Experiment gives Si0.5Ge0.5 (alloy, amorphous) an optical gap of 1.43 eV (film, hydrogenated a-Si,Ge:H, about 50 at.% Ge, magnetron sputtered, Tauc plot). With hybrid DFT (HSE06), we obtain for zinc-blende Si0.5Ge0.5 a calculated band gap of 1.1 eV.

With PBE+D3(BJ), we obtain for MoReS2Se2 (space group Cm) an average spacing between neighboring layers of 6.214 angstrom.

Calculations on a neutral vacancy on the W sublattice in tetragonal tungsten silicide (W-rich limit, 27-atom supercell) with SevenNet-0 (machine-learned potential) yield an energy of formation of 1.8 eV.

As measured, CaSe (Fm-3m) has an electron affinity of 2.32 eV (temperature dependence of conductivity and thermionic emission). With DFT-PBEsol, we obtain for the (110) surface of rock-salt CaSe (space group Fm-3m) (10.5 Å film) an electron affinity (EA) of 2.7 eV.

With DFT-PBE, we obtain for Ru2CoNiSi8 (space group C2/m) a density of states N(E) averaged over approximately EF ± 0.4 eV of 0.235 states/eV per atom.

Calculations on ordered Mg0.75Zn0.25Se (space group #221) with DFT-PBE yield an elastic Debye temperature θD of 353.4 K.

With DFT (r2SCAN), we obtain for In2NP (space group #160) a density of states N(E) averaged over approximately EF ± 0.4 eV of 0.079 states/eV per atom.

With DFT-PBE, we obtain for In at the Zn position (site 2 of 2) in Zn2MgO3 (space group #146) (1/8 substitution) (remark: doubtful: it includes the strain energy of another functional's geometry) a substitutional energy of 1.2 eV.

Calculations on a (001) slab of Cu (copper) (space group #225) (14.3 Å thick) with WC yield a density of states N(E) averaged over approximately EF ± 0.2 eV of 0.320 states/eV per atom.

With DFT (r2SCAN), we obtain for NiFeB2 (010) (space group #26) (11.7 Å thick) (remark: doubtful) a workfunction of 5.2 eV.

Calculations on InCr2 (110) (space group #139) (10.6 Å thick) with DFT (r2SCAN) yield an avg. NN distance rNN of 2.386 angstrom, a slab thickness between the outermost nuclei of 9.412 angstrom and a minimum atomic pair distance r_min of 2.128 angstrom.

With DFT (r2SCAN), we obtain for ordered Mg0.5Zn0.5O (11-20) (space group #160) (4.9 Å thick) an electron affinity (EA) of 3.2 eV.